Calculated properties

r2SCAN meta-GGA run on tetragonal ordered CdS0.8Se0.2 [I4/m], under uniaxial strain of +2% in the [001] direction finished: lattice constant a = 8.659 Å, lattice constant c = 5.622 Å, density = 6.060 g/cm³, mean distance to the nearest neighbour = 2.694 Å, shortest distance from S to its first shell of neighbours = 2.673 Å, longest distance from S to its first shell of neighbours = 2.812 Å
r2SCAN meta-GGA run on hexagonal CeCo3B2 [P6/mmm], +1% (0001) biaxial strain finished: lattice constant a = 5.071 Å, lattice constant c = 2.943 Å, density = 8.579 g/cm³, mean distance to the nearest neighbour = 2.217 Å, shortest distance from B to its first shell of neighbours = 2.075 Å, longest distance from B to its first shell of neighbours = 2.075 Å [expt.: unstrained CeCo3B2 (P6/mmm): a = 5.057 Å (298 K)]
r²SCAN+D3(BJ) run on orthorhombic In3B3N4As2 [Amm2] finished: lattice constant a = 5.617 Å, lattice constant b = 2.855 Å, lattice constant c = 24.71 Å, density = 4.885 g/cm³, mean distance to the nearest neighbour = 1.732 Å
r2SCAN meta-GGA run on monoclinic Ta2SnO6 [C2/m], -0.8% (001) biaxial strain finished: lattice constant a = 9.936 Å, lattice constant b = 3.822 Å, lattice constant c = 7.502 Å, density = 7.381 g/cm³, mean distance to the nearest neighbour = 1.946 Å, shortest distance from Sn to its first shell of neighbours = 2.473 Å
HSE06+D3 run on monoclinic C4H3N3 [Pc] finished: lattice constant a = 5.684 Å, lattice constant b = 3.808 Å, lattice constant c = 10.15 Å, density = 1.420 g/cm³, mean distance to the nearest neighbour = 1.137 Å, β of the conventional cell = 97.70 ° [expt.: a = 5.723, b = 3.696, c = 10.244 Å (158 K, on the paper's own axes)]
HSE06 hybrid DFT run on BeO [P42/mnm] finished: lattice constant a = 4.601 Å, lattice constant c = 2.679 Å, density = 2.929 g/cm³, mean distance to the nearest neighbour = 1.613 Å, shortest distance from O to its first shell of neighbours = 1.613 Å, longest distance from O to its first shell of neighbours = 1.667 Å [expt.: a = 4.75, c = 2.74 Å (β), density = 2.69 g/cm³ (rutile, high-temperature form, above about 2050 C)]
r²SCAN+rVV10 run on monoclinic GeClBr [C2/m], under 4 GPa finished: lattice constant a = 11.32 Å, lattice constant b = 3.782 Å, lattice constant c = 6.936 Å, density = 4.279 g/cm³, mean distance to the nearest neighbour = 2.510 Å, shortest distance from Ge to its first shell of neighbours = 2.425 Å
r²SCAN+D3(BJ) run on InGaTe3 [R3m] finished: lattice constant a = 4.161 Å, lattice constant c = 28.54 Å, density = 6.604 g/cm³, mean distance to the nearest neighbour = 2.853 Å
r2SCAN meta-GGA run on rhombohedral HfNb2Si2C5 [R3m], -1.5% (0001) biaxial strain finished: lattice constant a = 3.239 Å, lattice constant c = 42.08 Å, density = 6.260 g/cm³, mean distance to the nearest neighbour = 1.967 Å, shortest distance from C to its first shell of neighbours = 1.848 Å, longest distance from C to its first shell of neighbours = 2.222 Å
r²SCAN+rVV10 run on orthorhombic C5H12Cl2N2Pd [P212121], under 3 GPa finished: lattice constant a = 6.837 Å, lattice constant b = 9.495 Å, lattice constant c = 11.50 Å, density = 2.470 g/cm³, mean distance to the nearest neighbour = 1.224 Å, shortest distance from Cl to its first shell of neighbours = 2.191 Å [expt.: C5H12Cl2N2Pd (P212121): a = 7.213, b = 10.595, c = 11.664 Å (150 K, diffraction, on the paper's own axes)]
HSE06 hybrid DFT run on rhombohedral cadmium carbodiimide [R-3m], -0.8% (0001) biaxial strain finished: lattice constant a = 3.549 Å, lattice constant c = 14.60 Å, density = 4.769 g/cm³, mean distance to the nearest neighbour = 1.513 Å, shortest distance from N to its first shell of neighbours = 1.225 Å, longest distance from N to its first shell of neighbours = 1.225 Å [expt.: unstrained CdCN2 (R-3m): a = 3.532, c = 14.555 Å (diffraction)]
HSE06+D3 run on monoclinic C7H5P [Pc], under uniaxial strain of +1% in the [010] direction finished: lattice constant a = 4.019 Å, lattice constant b = 5.826 Å, lattice constant c = 13.92 Å, density = 1.229 g/cm³, mean distance to the nearest neighbour = 1.164 Å, shortest distance from P to its first shell of neighbours = 1.715 Å
DFT (PBEsol) run on tetragonal Co4Au [I4/m], ferromagnetic configuration finished: lattice constant a = 5.695 Å, lattice constant c = 3.616 Å, density = 12.26 g/cm³, mean distance to the nearest neighbour = 2.429 Å
r2SCAN meta-GGA run on trigonal chromium sesquiselenide [P-31c] finished: lattice constant a = 6.333 Å, lattice constant c = 11.78 Å, density = 5.537 g/cm³, mean distance to the nearest neighbour = 2.521 Å, shortest distance from Cr to its first shell of neighbours = 2.514 Å, longest distance from Cr to its first shell of neighbours = 2.566 Å [expt.: Cr2Se3 (M (monoclinic, I2/m), C2/m): density = 5.84 g/cm³ (X-ray density)]
DFT (PBEsol) run on ZrSiC2 [P3m1], +2% biaxial strain in the (0001) plane finished: lattice constant a = 3.371 Å, lattice constant c = 21.95 Å, density = 4.408 g/cm³, mean distance to the nearest neighbour = 1.983 Å, shortest distance from Zr to its first shell of neighbours = 2.107 Å, longest distance from Zr to its first shell of neighbours = 2.243 Å
r2SCAN meta-GGA run on orthorhombic PtSi4 [Ccce], under 5 GPa finished: lattice constant a = 5.472 Å, lattice constant b = 9.837 Å, lattice constant c = 5.501 Å, density = 6.896 g/cm³, mean distance to the nearest neighbour = 2.414 Å, shortest distance from Pt to its first shell of neighbours = 2.465 Å